DFT results

GGA-PBEsol predicts that orthorhombic Hg1 Pb1 S1 Se1 (#25) (at p = 6 GPa) has a longest distance from Pb to its first shell of neighbours of 2.849 Å and a change in volume of -10.89 %.
MACE-MPA-0+D3(BJ) (machine-learned potential) predicts that tetragonal Sn (#139) has a shear modulus (Hill average) of 11.16 GPa, a Young's modulus (Hill average) of 30.59 GPa, an elastic constant C11 of 43.53 GPa, an elastic constant C12 of 34.97 GPa, an elastic constant C13 of 35.64 GPa and an elastic constant C33 of 63.54 GPa. Experimentally, Sn (I41/amd) has a Young's modulus of 45 GPa (293 K). Experimentally, Sn (body-centred tetragonal, I41/amd) has a shear modulus of 19 GPa.
DFT-LDA predicts that a sheet of Ti4SeS7 (+1.5% uniaxial strain along a shortest lattice vector) has a work function of 5.79 eV.
GGA-PBE predicts that orthorhombic Co2 Nb3 Rh3 (#55) has a volume of 14.7 Å³ per atom.
GGA-PBEsol predicts that rhombohedral O3 Sn1 Zn1 (#155) (initial space group R32) has a mean electron effective mass of 0.18 electron masses.
GGA-PBEsol predicts that monoclinic Ge1 O4 Si1 (#14) (uniaxial strain ε = -0.75% along [001]) has a volume of 8.6 Å³ per atom.
GGA-PBEsol predicts that YPd3Ge (P4mm) (+3% biaxial strain in the (001) plane, other dimensions held) has a density of states within about 0.2 eV of the Fermi level of 0.577 states/eV per atom, an energy relative to the unstrained cell of 22.34 meV/atom and a mean in-plane stress, positive in tension of 6.078 GPa.
LDA (VWN) gives an ultrathin sheet of Co1 Fe1 Te2 (remark: doubtful) a density of states within about 0.2 eV of the Fermi level of 0.642 states/eV per atom.
GGA-PBE gives hexagonal S1 Zn1 (#186) (12 GPa, wurtzite starting geometry) a calculated band gap of 3.02 eV. Experiment gives S1 Zn1 (2H, P63mc) at ambient pressure a band gap of 3.91 eV (2 K, gap at Gamma).
GGA-PBE gives monoclinic In1 O9 P3 (#9) (under biaxial strain of +1.6% in the (001) plane) a volume of 14.2 Å³ per atom. Experimentally, unstrained In1 O9 P3 (Cc) has a volume of 13.12 Å³/atom (diffraction).
GGA-PBEsol gives orthorhombic Ge1 Pd2 Si1 (#31) (under biaxial strain of +2% in the (100) plane) a lattice constant a of 3.359 Å, a lattice constant b of 5.802 Å, a lattice constant c of 6.279 Å, a density of 8.510 g/cm³, a mean distance to the nearest neighbour of 2.480 Å and a shortest distance from Si to its first shell of neighbours of 2.439 Å.
GGA-PBE gives trigonal Cd3 S3 Se1 Zn1 (#156) a hole mass (harmonic mean over directions) of 0.332 m_e.
SevenNet-0+D3(BJ) (machine-learned potential) gives cubic F6 K2 Pd1 (#225) (remark: without LO-TO splitting) a highest zone-center phonon frequency of 600 cm⁻¹.
MACE-MPA-0 (machine-learned potential) gives orthorhombic Nb1 S4 Sn1 (#65) (remark: without LO-TO splitting) a highest zone-center phonon frequency of 338 cm⁻¹.
PW91 gives hexagonal Ag3 Al1 Na1 (#191) a density of states within about 0.2 eV of the Fermi level of 0.271 states/eV per atom.
rev-vdW-DF2 gives orthorhombic Br1 Ga1 S1 (#59) a formation energy of -0.80 eV per atom.
GFN1-xTB (tight binding) predicts that 27R-SiC ((0001) in-plane biaxial strain of +2.4%, no out-of-plane cell relaxation) has a hole mass (harmonic mean over directions) of 0.748 m_e. In the lab, unstrained SiC (alpha, wurtzite, P63mc) shows a hole mass of 1 m_e (300 K).
r2SCAN meta-GGA gives TaNb2P3 (Fdd2) (+3% shear strain between [010] and [001]) an energy relative to the unstrained cell of 5.030 meV/atom and a shear stress of 3.422 GPa.
PET-OMAD-S (machine-learned potential) predicts that rhombohedral Bi1 Se3 (#160) has a formation energy of 0.06 eV per atom.
BLYP predicts that cubic F3 Y1 (#221) has a shear modulus (Hill average) of 31.27 GPa, a Young's modulus (Hill average) of 82.77 GPa, an elastic constant C11 of 209.9 GPa, an elastic constant C12 of 12.39 GPa and an elastic constant C44 of 10.69 GPa.
PET-MAD-S 1.6+D3(BJ) (machine-learned potential) gives cubic Mg1 O4 Sc2 (#227) a volume of 11.8 Å³ per atom.
PBE+D3(BJ) gives trigonal Mo2 S3 Se1 (#156) (uniaxial strain ε = +0.5% along [11-20]) a volume of 17.9 Å³ per atom.
DFT-LDA gives orthorhombic GeS (#62) (under biaxial strain of +2% in the (100) plane) a calculated smallest direct gap of 1.186 eV. When unstrained GeS (Pnma) is measured, the smallest direct gap is 1.59 eV (single crystal, 295 K, photoreflectance).
r2SCAN meta-GGA predicts that hexagonal As7 Ni12 Y2 (#174) has a density of states within about 0.4 eV of the Fermi level of 0.565 states/eV per atom.